DFT results

BEEF-vdW gives the Ti_Co defect in tetragonal cobalt boride (Co2B) in I4/mcm (1/16 substitution) a density of states within about 0.4 eV of the Fermi energy of 0.949 states/eV per atom, a spin polarization around the Fermi energy of -43.85 %, a total spin moment per cell of 12.12 Bohr magnetons and a maximum local spin moment of 1.340 Bohr magnetons.
r2SCAN meta-GGA gives tetragonal ordered SrMg0.25Zn0.75 in I4/mmm a density of states within about 0.4 eV of the Fermi energy of 0.744 states/eV per atom.
r2SCAN meta-GGA predicts that cubic copper chromium oxide (CuCr2O4) in Fd-3m has a density of states within about 0.4 eV of the Fermi energy of 0.477 states/eV per atom, a spin polarization around the Fermi energy of 99.77 % and a maximum local spin moment of 2.467 Bohr magnetons. In experiments on CuCr2O4 (Fddd), the ordered moment is 2.61 μB (for Cr, 2 K, neutron powder diffraction).
r²SCAN+SOC gives tetragonal BaPtZn3 intermetallic in I4mm a density of states within about 0.4 eV of the Fermi energy of 0.486 states/eV per atom.
optB88-vdW predicts that the Pt_Cu defect (next to 2 Cu) in triclinic La3NiCu3 intermetallic in P-1 (1/12 substitution) has a density of states within about 0.4 eV of the Fermi energy of 0.785 states/eV per atom.
DFT-LDA gives Nb in Fd-3m a density of states within about 0.4 eV of the Fermi energy of 1.018 states/eV per atom.
r²SCAN+rVV10 gives Zr substituting for Al in Fe3Al in Fm-3m (1 in 8) a density of states within about 0.4 eV of the Fermi energy of 0.714 states/eV per atom, a spin polarization around the Fermi energy of -49.31 %, a total spin moment per cell of 58.76 Bohr magnetons and a maximum local spin moment of 2.725 Bohr magnetons.
HSE06 hybrid DFT predicts that the Zn_Fe defect in tetragonal HfFeAl5 intermetallic in P4/mmm (1/4 substitution) has a density of states within about 0.4 eV of the Fermi energy of 0.278 states/eV per atom.
HSE06 hybrid DFT gives the I_Te defect in trigonal platinum bismuth telluride (Pt3Bi4Te2) in P31m (1/6 substitution) a density of states within about 0.4 eV of the Fermi energy of 0.355 states/eV per atom.
DFT-LDA gives Rh substituting for Nb in β-Nb2C in P-31m (1 in 18) a density of states within about 0.4 eV of the Fermi energy of 0.482 states/eV per atom.
HSE06 hybrid DFT predicts that the Pt_Cu defect in tetragonal CuIn5 intermetallic in I4/mcm (1/4 substitution) has a density of states within about 0.4 eV of the Fermi energy of 0.288 states/eV per atom.
r2SCAN meta-GGA predicts that triclinic GeCr2VSe4S2 in P1 has a density of states within about 0.4 eV of the Fermi energy of 0.311 states/eV per atom, a spin polarization around the Fermi energy of 44.23 % and a maximum local spin moment of 3.035 Bohr magnetons.